Computed values

At the RPBE level, a (11-20) slab of zinc silicon nitride (ZnSiN2) (space group No. 156) (thickness t = 9.2 Å) shows an electron affinity of 3.70 eV.

At the PBEsol level, wurtzite magnesium sulfide(10-10) (space group No. 186) (thickness t = 10.5 Å) shows an electron affinity of 3.25 eV.

According to PBEsol, the (11-20) surface of ScTlSe2 (space group R-3m) (7.8 Å film) has an electron affinity of 3.53 eV.

At the rVV10 level, the (11-20) surface of SnSi3 (space group R3m) (12.2 Å film, hydrogen-capped) shows an electron affinity of 3.77 eV.

According to r²SCAN, rock salt lead selenide(001) (thickness t = 12.4 Å) has an electron affinity of 3.26 eV. Measurements on PbSe (Fm-3m) find an electron affinity of 4.2 eV.

At the AM05 level, CdHgTe2(11-20) (space group No. 156) (thickness t = 4.6 Å) shows an electron affinity of 3.05 eV.

According to PBE+D3(BJ), a (111) thin film of sodium sulfide (Na2S) (~11 Å thick, outermost Na replaced by Ag) has an electron affinity of 4.56 eV.

At the PBEsol level, a (110) slab of thortveitite (scandium disilicate) (thickness t = 15.2 Å) shows an electron affinity of 3.14 eV.

According to PW91, a (001) slab of silver carbonate (Ag2CO3) (space group No. 11) (thickness t = 15.0 Å) has an electron affinity of 5.35 eV.

According to PW91, the (010) surface of LiAsSe2 (space group Cc) (10.8 Å film) has an electron affinity of 4.31 eV.

According to PBEsol, the (001) surface of MgZn2O3 (space group Immm) (9.0 Å film) has an electron affinity of 5.03 eV.

At the vdW-DF-cx level, a sheet of MoO3-II (space group P21/m) (2 layers) shows an electron affinity of 6.71 eV. When MoO3 (Pnma) is measured, the electron affinity is 6.4 eV.

According to LDA, Sb4Te5Se(010) (space group No. 8) (thickness t = 8.5 Å) has an electron affinity of 4.25 eV.

According to PBE+D3, Ga4AlPAs4(100) (space group No. 119) (thickness t = 6.0 Å) has an electron affinity of 4.65 eV.

At the HSE06 level, α-cristobalite silica(100) (space group No. 92) (thickness t = 10.1 Å) shows an electron affinity of 4.70 eV. In experiments on SiO2 (amorphous), the electron affinity is 0.9 eV (298 K).

At the PBE+D3 level, HgZnO2(11-20) (space group No. 156) (thickness t = 6.7 Å) shows an electron affinity of 4.59 eV.

At the r²SCAN level, a sheet of ZrSnS4 (space group P2/m) (2 layers) shows an electron affinity of 6.38 eV.

At the PBEsol level, the (001) surface of YNbO4 (space group P2/c) (7.9 Å film) shows an electron affinity of 3.65 eV.

According to PBE, InGaNAs(11-20) (space group No. 156) (thickness t = 5.3 Å) has an electron affinity of 4.51 eV.

According to LDA, cubic gallium nitride(110) (thickness t = 8.0 Å) has an electron affinity of 4.36 eV. Measurements on GaN (P63mc) find an electron affinity of 4.11 eV.

According to PBE, Na4IrO4(001) (space group No. 87) (thickness t = 7.1 Å) has an electron affinity of 3.38 eV.

According to LDA, alpha-quartz germanium dioxide(0001) (thickness t = 9.5 Å) has an electron affinity of 5.07 eV.

At the HSE06 level, a sheet of BiSbSTe2 (space group R3m) (3 layers) (remark: doubtful) shows an electron affinity of 4.03 eV.

At the LDA level, a (101) slab of tetragonal copper(I) tetraiodomercurate(II) (thickness t = 10.8 Å) shows an electron affinity of 3.91 eV.

At the HSE06@PBE level, the (10-10) surface of wurtzite ZnS (space group P63mc) (6.6 Å film) shows an electron affinity of 3.21 eV. Experimentally, ZnS (zincblende, F-43m) has an electron affinity of 3.9 eV.

According to r²SCAN, the (10-10) surface of Li3LaBi2 (space group P-3m1) (16.2 Å film) has an electron affinity of 3.53 eV.

At the LDA level, a (10-10) slab of zinc oxide (ZnO) (thickness t = 8.4 Å) shows an electron affinity of 4.93 eV. When the (10-10) surface of ZnO (P63mc) is measured, the electron affinity is 4.6 eV ((10-10) face).

At the HSE06@PBE level, an isolated sheet of Bi2STe2 shows an electron affinity of 4.25 eV.

According to LDA, MgSnSTe(11-20) (space group No. 160) (thickness t = 14.2 Å) has an electron affinity of 3.82 eV.

According to rSCAN, an isolated sheet of In4Br3Cl has an electron affinity of 2.56 eV.

At the LDA level, an isolated sheet of bismuth telluride (Bi2Te3) (space group No. 166) (1L) shows an electron affinity of 4.50 eV. Experiment gives Bi2Te3 (R-3m) an electron affinity of 5.2 eV.

According to PBE0@PBE, Li2SnN2(10-11) (space group No. 164) (thickness t = 7.6 Å) has an electron affinity of 2.24 eV.